{"formula": "orthorhombic BaMgAuGa2", "sg": "Imm2", "xc": "PET-OMat-S (machine-learned potential)", "volume [Å³ per atom]": 24.4}
{"formula": "rhombohedral AgSbTe2", "sg": "R-3m", "xc": "r2SCAN", "volume [Å³ per atom]": 28.3, "experiment": "AgSbTe2 (P4/mmm): volume = 27.91 Å³/atom (293 K, diffraction)"}
{"formula": "Cu3GaS4", "sg": "I-42m", "xc": "PBEsol", "volume [Å³ per atom]": 17.6}
{"formula": "Pt", "xc": "HSEsol+SOC", "volume [Å³ per atom]": 14.8, "experiment": "volume = 15.09 Å³/atom (diffraction)"}